PET-MAD-S 1.6 (machine-learned potential) gives LaLiF4 (P4/mmm) (remark: without LO-TO splitting) a highest Γ-point phonon frequency of 403 1/cm.

LDA predicts that CsAsO2 (P3_121) (remark: doubtful: the cell is unstable against strain in DFT) has an elastic tensor component C44 of 20.68 GPa and a Poisson's ratio (Voigt–Reuss–Hill average) of 0.323.

HISS+SOC gives AuInSn (C2/m) an electronic DOS in a window of about ±0.2 eV centered on the Fermi energy of 0.400 states/eV per atom.

MS0 predicts that ZrS (P6_3mc) has an energy relative to the P4/nmm phase of 367.9 meV/atom.

HSE gives Sr2BiI (P4/mmm) (ordered P2/m structure with 67% unlike-atom pairs) a calculated energy band gap of 0.20 eV.

HSE gives Mo4Mn5CrCo2 (C2/m) a B_0 of 310 GPa.

HSE predicts that CdMg7S6Se2 (P3m1) (+1% biaxial strain in the (0001) plane) has a calculated energy band gap of 3.43 eV.

MS-PBEl predicts that Ga2Se2Te (I41md) (+0.5% biaxial strain in the (100) plane) has an atomic volume of 30.4 A^3/atom. As measured, unstrained Ga2Se2Te (I41md) has a volume of 28.26 Å³/atom (diffraction).